Computed values

## trigonal PtHf3S8 [#164], with the lattice vectors of Hf3PtSe8
M06-SX results
theoretical band gap: 2.16 eV

## monoclinic SnAlPd2 [#14], -1.6% [001] uniaxial strain
r2SCAN meta-GGA results
average DOS within approximately ±0.4 eV of the Fermi level: 0.260 states/eV per atom
total energy per atom referenced to zero strain: 1.550 meV per atom
axial stress under uniaxial loading (tensile positive): -1.766 GPa

## Ta2NbVC3 [Cm]
DFT (PBEsol) results
cell volume per atom: 11.7 Å³ per atom

## beta-oxygen, under biaxial strain of +2% in the (0001) plane
r2SCAN+D3(BJ)+SOC results
total magnetic moment per atom: 1.00 Bohr magnetons per atom

## orthorhombic InMoO4 [#65]
MS2 results
directional harmonic mean hole mass ⟨1/m_h*⟩⁻¹: 1.482 m0
maximum local spin moment: 0.904 Bohr magnetons

## In6TeSe2S3 [P3m1], -2% uniaxial strain along [11-20]
HSE06+D3 results
theoretical band gap: 0.61 eV

## triclinic PbCaSrBaSe4 [#2], ordered P-1 structure
r2SCAN meta-GGA results
directional harmonic mean hole mass ⟨1/m_h*⟩⁻¹: 0.666 m0
total energy with respect to the P2/m-ordered phase: -13.02 meV per atom

## Ca4Ir2Ni2AlGa [C2]
HISS results
average DOS within approximately ±0.2 eV of the Fermi level: 0.392 states/eV per atom

## cubic silicon(IV) chloride (SiCl4) [#217], pressure: 0.5 GPa
r2SCAN+rVV10 results
cell volume per atom: 29.6 Å³ per atom

## Co5CuIn6 [Cmmm]
r2SCAN meta-GGA results
remark: doubtful
cell volume per atom: 15.4 Å³ per atom

## 2H-CuAlO2 [P63/mmc], +4.5% shear strain between [1-100] and [0001]
HSE06+BSE results
binding energy E_b of the lowest-energy direct exciton: 0.605 eV
E_opt (first bright exciton): 3.586 eV
index of refraction n at a wavelength of 589 nm accounting for electron-hole attraction: 2.454

## GaSbO4 [P2/c]
PET-OMAD-S (machine-learned potential) results
remark: without LO-TO splitting
highest Γ-point phonon frequency: 736 1/cm

## NbCo2Pt [Fm-3m]
PET-OMat-S (machine-learned potential) results
lowest zone-centre optic mode frequency (negative when imaginary): 127.3 1/cm

## monoclinic PdSc2Si2 [#12], -1.2% [001] uniaxial strain
DFT (PBEsol) results
total energy per atom referenced to zero strain: 1.229 meV per atom
axial stress under uniaxial loading (tensile positive): -1.951 GPa

## orthorhombic ZnPd3O6 [#65], -1% [010] uniaxial strain
DFT (PBEsol) results
median photon energy of the optical transitions: 2.362 eV
total energy per atom referenced to zero strain: 0.923 meV per atom
axial stress under uniaxial loading (tensile positive): -2.530 GPa

## MgSnSb2 [I-42d]
r2SCAN meta-GGA results
shear modulus (VRH average): 18.55 GPa
Hill-averaged Young's modulus: 48.34 GPa
elastic stiffness constant C11: 57.05 GPa
elastic stiffness constant C12: 32.45 GPa
elastic stiffness constant C13: 32.92 GPa

## orthorhombic PdRuVSi3 [#25]
DFT (PBEsol) results
average DOS within approximately ±0.2 eV of the Fermi level: 0.477 states/eV per atom

## monoclinic C18H10Br2N2 [#14]
rVV10 results
bulk modulus K: 17 GPa

## LaTlInYSe4 [P2/m]
TM results
enthalpy of formation: -1.37 eV/atom

## triclinic IBr3 [#2]
rev-vdW-DF2 results
electron band mass: 0.33 m0

## Ba6MgLi [I4/mmm]
HSE06 hybrid DFT results
remark: without LO-TO splitting
highest Γ-point phonon frequency: 201 1/cm

## corundum-type V2O3 [R-3c]
mBEEF results
enthalpy of formation: -2.66 eV/atom
lab value: formation enthalpy = -296 kcal/mol (298 K)

## Nb2WCo4Ag [Pmmm], -1.5% uniaxial strain along [100]
DFT (PBEsol) results
average DOS within approximately ±0.2 eV of the Fermi level: 0.922 states/eV per atom
total energy per atom referenced to zero strain: 1.696 meV per atom
axial stress under uniaxial loading (tensile positive): -2.443 GPa

## trigonal niobium hemicarbide (Nb2C) [#164], shear strain of +3.6% between the [1-100] and [11-20] directions
BLYP results
average DOS within approximately ±0.2 eV of the Fermi level: 0.493 states/eV per atom
mean magnitude of the group velocity on the Fermi surface: 2.841 10⁵ m/s

## NaHg2GaO4 [I-42m]
HSE12 results
theoretical E_g^dir: 1.638 eV

## orthorhombic ordered TaGa0.75Al0.25 [#25], +1.5% [001] uniaxial strain
DFT-LDA results
average DOS within approximately ±0.2 eV of the Fermi level: 0.245 states/eV per atom

## Ti2WB2 [P4/mbm]
HSE06 hybrid DFT results
theoretical band gap: 0.00 eV

## cubic WHf6Si [#200]
SevenNet-0 (machine-learned potential) results
shear modulus (VRH average): 31.96 GPa
Hill-averaged Young's modulus: 88.46 GPa
elastic stiffness constant C11: 173.7 GPa
elastic stiffness constant C12: 103.7 GPa
elastic stiffness constant C44: 30.10 GPa
Poisson's ratio (Hill): 0.384

## tetragonal CdPbF4 [#123]
r2SCAN meta-GGA results
directional harmonic mean hole mass ⟨1/m_h*⟩⁻¹: 2.291 m0

## tetragonal spinel V2ZnO4
MS0 results
average DOS within approximately ±0.4 eV of the Fermi level: 0.405 states/eV per atom
maximum local spin moment: 1.751 Bohr magnetons
lab value: ordered moment = 0.65 μB (for V, 1.8 K, neutron powder diffraction)

## tetragonal CoMoNb2 [#123]
MACE-MPA-0 (machine-learned potential) results
cell volume per atom: 15.7 Å³ per atom

## hexagonal Zn4Mg3Si2 [#189]
r2SCAN+SOC results
cell volume per atom: 16.6 Å³ per atom